rhombohedral AuTlCl₂ (space group R3̄m) / r2SCAN+rVV10 / volume: 31.5 Å³/atom
MoCrNi2 (space group I4/mmm) / DFT (r2SCAN) / volume: 12.2 Å³/atom
Li3MnSc2S6 (space group C2/m) / DFT (r2SCAN) / volume: 17.4 Å³/atom
Sr2NiGa2 (space group C2/m) / DFT (r2SCAN) / volume: 25.1 Å³/atom
orthorhombic UCoSe₃ (space group Pnma) / DFT (r2SCAN) / volume: 20.9 Å³/atom
Ca2Mg3Cu2 (space group Cmmm) / DFT (r2SCAN) / volume: 23.4 Å³/atom
tetragonal SnTa₃ (space group P4/mmm) / DFT (r2SCAN) / volume: 18.5 Å³/atom; vs experiment: SnTa3 (Pm-3n): volume = 18.36 Å³/atom (diffraction)
trigonal VTiAt₆ (space group P3̄1m) / r2SCAN+rVV10 / volume: 38.2 Å³/atom